Calculated properties

1. CaFe4Sb12 in Im-3: optB86b-vdW net magnetic moment 0.12 μB per atom
2. AuCu3-type uranium trialuminide: optB88-vdW (remark: in its own antiferromagnetic order) net magnetic moment 0.00 μB per atom
3. CeNi2Al3 in P6/mmm: optB86b-vdW net magnetic moment 0.00 μB per atom
4. orthorhombic rubidium tetrachlorocuprate in Cmce: MS2 net magnetic moment 0.14 μB per atom
5. L21 Ni2MnIn: revPBE+D3 (remark: D3 may have made this false) net magnetic moment 1.05 μB per atom [measured: saturation moment per atom 1.143 μB (low-temperature magnetization)]
6. ilmenite NiTiO3 in R-3: DFT-PBEsol (remark: in its own antiferromagnetic order) net magnetic moment 0.00 μB per atom [measured: saturation moment per atom 0.446 μB (in a saturating field, 1.5 K, pulsed-field magnetisation)]
7. perovskite terbium manganite: rev-vdW-DF2 (remark: in its own antiferromagnetic order; 4f moments left out) net magnetic moment 0.00 μB per atom
8. V in Im-3m: r2SCAN+rVV10 net magnetic moment 0.00 μB per atom
9. filled skutterudite LaFe4Sb12: vdW-DF-cx net magnetic moment 0.05 μB per atom
10. cubic Cu2NiSn in Fm-3m: HSEsol net magnetic moment 0.00 μB per atom
11. RuO2 in P42/mnm: DFT (LDA) net magnetic moment 0.00 μB per atom
12. cubic cesium sodium iron chloride: r2SCAN0 (remark: in its own antiferromagnetic order) net magnetic moment 0.00 μB per atom
13. hexagonal Ti5Ge3 in P6_3/mcm: AM05 net magnetic moment 0.00 μB per atom
14. orthorhombic nickel niobate in Pbcn: revPBE+D3 (remark: D3 may have made this false) net magnetic moment 0.22 μB per atom
15. CdI2-type manganese(II) iodide: PBE+U net magnetic moment 1.67 μB per atom
16. europium iron garnet (Eu3Fe5O12): revPBE+D3 net magnetic moment 0.65 μB per atom [measured: saturation moment per atom 0.139 μB (garnet, 0 K)]
17. pyrite-type nickel diselenide in Pa-3: rev-vdW-DF2 net magnetic moment 0.00 μB per atom
18. Heusler Co2MnSn: DFT-PBE net magnetic moment 1.26 μB per atom [measured: saturation moment per atom 1.27 μB]
19. C15 YFe2: BEEF-vdW net magnetic moment 1.18 μB per atom [measured: saturation moment per atom 0.967 μB (cubic, magnetization)]
20. hexagonal Sc5Ga3 in P6_3/mcm: DFT (LDA) net magnetic moment 0.00 μB per atom
21. tetragonal dimanganese boride in I4/mcm: vdW-DF3-opt2 (remark: in its own antiferromagnetic order) net magnetic moment 0.00 μB per atom
22. cubic PrFe4P12 in Im-3: DFT (LDA) (remark: 4f moments left out) net magnetic moment 0.00 μB per atom
23. rocksalt nickel oxide: revPBE+D3 (remark: D3 may have made this false; in its own antiferromagnetic order) net magnetic moment 0.00 μB per atom
24. MnGeP2 in I-42d: vdW-DF-cx (remark: in its own antiferromagnetic order) net magnetic moment 0.00 μB per atom